DFT results

compound & space group & case & method & remark & result & expt. \\
\hline
LiCdInSe$_{3}$ & #1 & - & r2SCAN & - & average volume per atom 27.1 Å3/atom & - \\
RuRh$_{2}$Ga$_{3}$ & #164 & $\mathrm{Au_{Ru}}$ center, x_Au = 16.7% & PBEsol & - & DOS within ~0.4 eV of E$_{F}$ 0.247 states/eV per atom & - \\
BaAu$_{2}$O$_{2}$ & #141 & $\mathrm{Ba_{i}}^{0}$ center, 30-atom simulation cell, with respect to the elemental phases & HSE06 & doubtful: two programs disagree under PBEsol & ΔE$_{f}$ -0.20 eV & - \\
HfCrAl4 & Pmma & (001) surface, 19.7 Å film & HSE12 & - & computed band-gap energy 0.00 eV & - \\
Ag$_{8}$Sn & #139 & - & r2SCAN & doubtful & DOS within ~0.4 eV of E$_{F}$ 0.249 states/eV per atom & - \\
Ba2Ca2P2O & I4/mmm & - & HSE06 & - & elastic stiffness constant C$_{44}$ 26.89 GPa; polycrystalline Poisson's ratio ν (Hill average) 0.228; polycrystalline longitudinal elastic wave velocity v$_{l}$ 5.060 km s⁻¹; speed of sound (shear waves, polycrystal) 3.003 km s⁻¹; Debye temperature from elastic constants 335.5 K & - \\
ScAl2 & P6/mmm & (11-20) surface, 8.9 Å film & LDA & doubtful: it includes the strain energy of another functional's geometry & E$_{surf}$ 1.54 J/m² & - \\
SrTeO$_{4}$ & #60 & - & MACE-MPA-0 (machine-learned potential) & - & average volume per atom 16.0 Å3/atom & volume 15.40 Å³/atom (295 K, diffraction) \\
Zr$_{2}$FeSi$_{2}$ & #127 & (1 0 0)-oriented surface, film 9.2 angstroms in thickness & r2SCAN & - & avg. NN distance r$_{NN}$ 2.475 Å; extent of the slab's atomic coordinates along the surface normal 8.297 Å; separation of the closest pair of atoms 2.277 Å & - \\
MnPt$_{6}$Zn$_{5}$ & #65 & - & PBEsol & not the ground state; without LO-TO splitting & top zone-centre optical mode 242 cm⁻¹ & - \\
WP$_{2}$ & #12 & - & WC & - & DOS within ~0.4 eV of E$_{F}$ 0.317 states/eV per atom & - \\
Sn$_{2}$PtS$_{6}$ & - & $\mathrm{Sn_{S}}^{0}$ center (next to 3 Sn) in a sheet, 27-atom supercell & PBEsol & - & computed largest eigenvalue gap in the neighborhood of the Fermi level 0.335 eV; computed energy of the lowest unoccupied state relative to the highest occupied state 0.335 eV & - \\
SrGaN & #129 & (1 0 0)-oriented surface, film 5.7 angstroms in thickness & HSE06 & - & computed smallest direct gap 1.364 eV & - \\
MgIrP & P21/c & - & PET-MAD-S 1.6 (machine-learned potential) & - & average volume per atom 15.3 Å3/atom & - \\
Sr$_{4}$Zn$_{3}$HgO$_{8}$ & #166 & - & PBEsol & - & computed band-gap energy 2.34 eV & - \\
Sr2Ru3O8 & C2/m & neutral Ru vacancy (site 2 of 2), 26-atom cell & r2SCAN & doubtful & DOS within ~0.4 eV of E$_{F}$ 0.222 states/eV per atom; DOS spin polarization near E$_{F}$ -31.23 %; total spin magnetic moment of the cell 7.987 Bohr magnetons; max. atomic spin moment m$_{s}$ 1.477 Bohr magnetons & - \\
La8Rh5Co & I-4 & - & WC & - & DOS within ~0.4 eV of E$_{F}$ 0.601 states/eV per atom & - \\
(100) tetragonal FH$_{2}$K$_{2}$Rb surface & I4/mmm & slab thickness = 7.9 Å & LDA & doubtful: it includes the strain energy of another functional's geometry & E$_{surf}$ 0.37 J/m² & - \\
KLaTi$_{2}$O$_{6}$ & #123 & $\mathrm{N_{O}}$ center (site 2 of 3), x_N = 4.17% & PBEsol & doubtful: the cell isn't fully relaxed & total spin magnetic moment of the cell 1 Bohr magnetons; max. atomic spin moment m$_{s}$ 0.394 Bohr magnetons & - \\
Ca$_{6}$SiGeN$_{6}$ & #146 & - & PET-OMAD-S (machine-learned potential) & - & formation energy per atom -1.10 eV/atom & - \\
IrGeP & Pmn21 & (110) surface, 10.1 Å film & GAM & - & work function Φ 4.66 eV & - \\
SrPtO3 & Cmcm & neutral O vacancy (4-fold site), 30-atom cell, from the pure elements & HSE06 & doubtful: it includes the strain energy of another functional's geometry & ΔE$_{f}$ 2.95 eV & - \\
MnCoPd$_{3}$Ni$_{3}$ & #99 & $\mathrm{Mg_{Mn}}$ center, 1/4 substitution & PBEsol & - & a-axis length 3.711 Å; c-axis lattice parameter 7.240 Å; average bond length at the dopant site (12 nearest neighbors) 2.628 Å; per-atom volume change ΔV/V$_{0}$ 0.576 % & - \\
Hf2V3W4 & Immm & - & PET-MAD-S 1.6 (machine-learned potential) & - & G$_{Hill}$ 66.51 GPa; Young's modulus E in the Hill approximation 176.5 GPa; highest zone-center phonon frequency of the computed cell 285.1 cm⁻¹; E$_{mix}$ (ref. Hf$_{5}$W$_{4}$ and V$_{5}$W$_{4}$, both I4/mmm) 10.80 meV per atom; polycrystalline Poisson's ratio ν (Hill average) 0.327; polycrystalline longitudinal elastic wave velocity v$_{l}$ 4.274 km s⁻¹ & - \\
La$_{2}$Pd$_{4}$GaAs$_{3}$ & #115 & - & PBEsol & - & DOS within ~0.4 eV of E$_{F}$ 0.468 states/eV per atom & - \\
CrMo$_{2}$CN$_{2}$ & #187 & (11$\bar{2}$0)-oriented surface, film 7.0 angstroms in thickness & r2SCAN & - & computed band-gap energy 0.00 eV & - \\
Ti$_{5}$In$_{2}$Bi & #139 & - & r2SCAN & - & DOS within ~0.2 eV of E$_{F}$ 0.792 states/eV per atom & - \\
Mg$_{4}$ZnNi$_{3}$O$_{8}$ & #187 & - & AM05+U & - & max. atomic spin moment m$_{s}$ 1.762 Bohr magnetons & - \\
V$_{2}$Pd$_{2}$C & #166 & - & HSE12s & - & DOS within ~0.2 eV of E$_{F}$ 0.696 states/eV per atom & - \\
CaNi$_{4}$Sn$_{6}$ & #121 & (0 0 1)-oriented surface, film 9.4 angstroms in thickness & GAM & - & DOS within ~0.2 eV of E$_{F}$ 0.567 states/eV per atom & - \\
CdFe$_{2}$O$_{4}$ & #141 & $\mathrm{V_{Fe}}^{0}$ center, 28-atom simulation cell, with respect to the elemental phases & TPSS & doubtful: it includes the strain energy of another functional's geometry & ΔE$_{f}$ 1.82 eV & - \\
V$_{2}$Ni$_{3}$ & #63 & - & MEAM (force field) & - & bulk elastic modulus 205 GPa & - \\